Calculated properties

| crystal | space group | system | theory | remark | result | observed |
|---|---|---|---|---|---|---|
| monoclinic MgCdHg4Se2Te4 | C2 | - | r2SCAN meta-GGA | - | enthalpy of formation -0.38 eV/atom | - |
| hexagonal LaGa2 | P6/mmm | -2.4% biaxial strain parallel to (11-20) | DFT (PBEsol) | - | strain perpendicular to the (11-20) plane 1.244 % | - |
| monoclinic AuCl3 | P21/c | +0.75% biaxial strain parallel to (001) | PET-MAD-S 1.6+D3(BJ) (machine-learned potential) | - | atomic volume 25.7 Å³ per atom | unstrained AuCl3 (P21/c): volume = 26.81 Å³/atom (diffraction) |
| tetragonal NiCu4S5 | I-4 | - | r2SCAN meta-GGA | - | calculated density 4.638 g/cc; mean NN distance 2.193 angstrom; cell length a 8.116 angstrom; unit-cell edge length c 5.144 angstrom | - |
| cubic Lu3ScSb4 | Pm-3m | -3% uniaxial deformation along [111] | r2SCAN meta-GGA | doubtful | elastic strain energy 4.115 meV per atom | - |
| LiHg2TlS4 | I-42m | - | PBEsol+D3(BJ) | - | m_e* 0.11 mₑ | - |
| trigonal PtCu3Al6 | P3m1 | +2.4% biaxial strain in (0001), no Poisson relaxation | r2SCAN meta-GGA | - | calculated energy gap 0.00 eV | - |
| monoclinic GaAlPAs | Cm | - | r2SCAN meta-GGA | - | calculated smallest direct gap 1.885 eV | - |
| tetragonal Ru4Pd4Ni | I4/mmm | - | MACE-MPA-0 (machine-learned potential) | - | enthalpy of formation 0.15 eV/atom | - |
| orthorhombic Ca2Co2Cu | Immm | - | r2SCAN meta-GGA | doubtful: the cell isn't fully relaxed | atomic volume 19.2 Å³ per atom | - |
| trigonal In4Al2SbAs5 | P3m1 | - | PET-OMat-S+D3(BJ) (machine-learned potential) | - | Voigt–Reuss–Hill shear modulus 24.11 GPa; Hill Young's modulus E_H 63.09 GPa; elastic constant C11 85.61 GPa; elastic constant C12 40.15 GPa; elastic constant C13 34.05 GPa; elastic constant C33 107.0 GPa | - |
| β-BaCu2S2 | - | - | DFT (PBEsol) | - | softest optical mode frequency at q = 0 (negative if unstable) 75.84 cm^-1 | - |
| monoclinic Ti3Pt5 | P2/m | - | r2SCAN meta-GGA | - | electronic DOS in a window of about ±0.4 eV centered on the Fermi energy 0.752 states/eV per atom; largest local magnetic moment (spin contribution) 0.589 Bohr magnetons | - |
| cubic perovskite TlNiF3 | - | - | DFT-LDA | not the ground state | largest local magnetic moment (spin contribution) 1.655 Bohr magnetons | - |
| tetragonal Sc2NbVO8 | I-4m2 | same cell size and shape as Y2NbVO8 | r2SCAN meta-GGA | - | calculated smallest direct gap 3.248 eV | - |
| orthorhombic Y3TaO7 | Cmcm | -3% biaxial strain parallel to (010) | PET-OMat-S (machine-learned potential) | - | atomic volume 12.9 Å³ per atom | unstrained Y3TaO7 (C2221): volume = 13.17 Å³/atom (diffraction) |
| triclinic HgGaAlSe3Te | P1 | - | r2SCAN meta-GGA | - | calculated smallest direct gap 1.537 eV | - |
| rhombohedral Mg2ZrTiO6 | R3 | +2% biaxial strain parallel to (11-20) | SevenNet-0 (machine-learned potential) | - | atomic volume 11.5 Å³ per atom | - |
| tetragonal MgLaIrGe2 | I-4m2 | +3.6% uniaxial deformation along [001] | HSEsol | - | calculated energy gap 0.00 eV | - |
| MgBi2O6 | P-31m | - | r2SCAN+SOC | - | calculated smallest direct gap 0.797 eV | MgBi2O6 (P42/mnm): optical gap = 1.8 eV (at an unstated temperature, on a degenerate n-type polycrystal) |
| Ni2SiO4 | Fd-3m | at 5 GPa | HLE17 | - | calculated energy gap 1.99 eV | - |
| Ti6Ga2C | P4/mmm | - | BEEF-vdW | - | atomic volume 15.3 Å³ per atom | - |
| TiAl2 | I41/amd | +0.75% biaxial strain in the (001) plane | PET-OMAD-S (machine-learned potential) | - | elastic strain energy 1.089 meV per atom; average in-plane stress (tensile positive) 1.500 GPa | - |
| low-cristobalite AlPO4 | C2221 | - | HSE06@PBE | - | calculated energy gap 7.49 eV | AlPO4 (phase not stated): optical gap = 8.1 eV |
| Cr2Co | Fd-3m | - | DFT (PBEsol) | - | atomic volume 11.1 Å³ per atom | - |
| hexagonal MnPd3 | P63/mmc | - | r2SCAN+rVV10 | doubtful | spin polarisation of the electronic states near the Fermi level -53.92 % | - |
| rhombohedral Y3AsO6 | R-3 | - | r2SCAN+rVV10 | doubtful | directional harmonic mean hole mass ⟨1/m_h*⟩⁻¹ 2.442 mₑ | - |
| orthorhombic Pb2Hg6Se4Te3S | Fmm2 | same cell size and shape as Pb2Cd6Se4Te3S | DFT (PBEsol) | doubtful | m_e* 0.20 mₑ | - |
| tetragonal TiNbSb | P4/nmm | - | DFT (PBEsol) | - | electronic DOS in a window of about ±0.2 eV centered on the Fermi energy 0.597 states/eV per atom; Voigt–Reuss–Hill shear modulus 82.18 GPa; Hill Young's modulus E_H 208.1 GPa; relative energy E_rel (reference: I4mm structure) 14.33 meV per atom; ν_VRH 0.266; polycrystalline longitudinal elastic wave velocity v_l 5.678 km/s | - |
| CaCdGa3 | I-4m2 | - | PET-MAD-S 1.6 (machine-learned potential) | - | elastic constant C44 26.55 GPa; ν_VRH 0.279; polycrystalline longitudinal elastic wave velocity v_l 4.024 km/s; polycrystalline shear wave velocity 2.228 km/s; Debye temperature Θ_D from the average sound velocity 268.4 K | - |
| YBrClI | P-1 | - | r2SCAN meta-GGA | - | calculated energy gap 2.95 eV | - |
| Pt3Mn4 | R3 | at 10 GPa | HSE12s | not the ground state; doubtful | atomic volume 15.3 Å³ per atom | - |